Q: What does r²SCAN give for a (110) slab of GaSb (gallium antimonide) (thickness ≈ 9 Å, As substituted for the outermost Sb)?
A: The ionisation energy is 4.84 eV.

Q: What does SevenNet-l3i5 (machine-learned potential) give for Cd2PCl (R3m)?
A: The heat of formation is -0.42 eV atom⁻¹.

Q: What does r²SCAN+rVV10 give for Mn2BaSb2 (I4/mmm)?
A: The largest single-site spin moment (m_max) is 4.153 μB.
As measured, Mn2BaSb2 (I4/mmm) has an ordered moment of 3.83 μB (for Mn, at 6 K, by neutron diffraction, on a single crystal).

Task: estimate the PBE result for the AlGa4As4Sb (010) surface (Cm) (8.2 Å thick).
Answer: ionisation energy 4.82 eV

Q: What does PBE give for S substituting for P in Sn4As3P (Pm-3m) (1 in 4) (remark: doubtful)?
A: The substitution energy is -0.90 eV.

Q: What does PBEsol give for In2NP (R3m)?
A: The mean density of states in a window of roughly ±0.2 eV centred on EF is 0.125 states/eV per atom.

Q: What does vdW-DF-C09 give for Ag3Zn (P63/mmc)?
A: The mean density of states in a window of roughly ±0.4 eV centred on EF is 0.265 states/eV per atom.

Task: estimate the PBE result for Cd7ZnS4Se3Te (Pm).
Answer: mean atomic volume 27.8 Å3/atom

Q: What does MS2 give for Pt substituting for Au in Au (Fm-3m) (1 in 27) (remark: doubtful: it includes the strain energy of another functional's geometry)?
A: The substitution energy is -0.07 eV.

Task: estimate the r²SCAN result for Hf replacing Ti in β-AuTi3 (Hf doping level: 16.7%).
Answer: mean density of states in a window of roughly ±0.4 eV centred on EF 0.987 states/eV per atom

Task: estimate the WC result for orthorhombic PtSi (Pnma).
Answer: mean density of states in a window of roughly ±0.4 eV centred on EF 0.251 states/eV per atom

Task: estimate the PBEsol result for a neutral native Sc interstitial in ScTe (scandium monotelluride) (P63/mmc) (Te-rich environment, 32 atoms per supercell).
Answer: defect formation enthalpy ΔHf 4.60 eV

Task: estimate the LDA result for NbTaC2 (R-3m).
Answer: mean density of states in a window of roughly ±0.2 eV centred on EF 0.327 states/eV per atom and mean Fermi velocity ⟨vF⟩ 7.709 10⁵ m/s

Task: estimate the HSE06 result for a (001) slab of ScN (scandium nitride) (thickness ≈ 11 Å, In substituted for the outermost Sc).
Answer: calculated Eg^dir 1.437 eV

Q: What does HSEsol give for a nanosheet of 1T-tin diselenide (1L nanosheet)?
A: The calculated bandgap is 1.39 eV.
In experiments on SnSe2 (P-3m1), the band gap is 1.0 eV (n-type).

Task: estimate the r²SCAN result for the monoclinic cobalt monogermanide (110) surface (7.1 Å thick).
Answer: mean density of states in a window of roughly ±0.2 eV centred on EF 0.679 states/eV per atom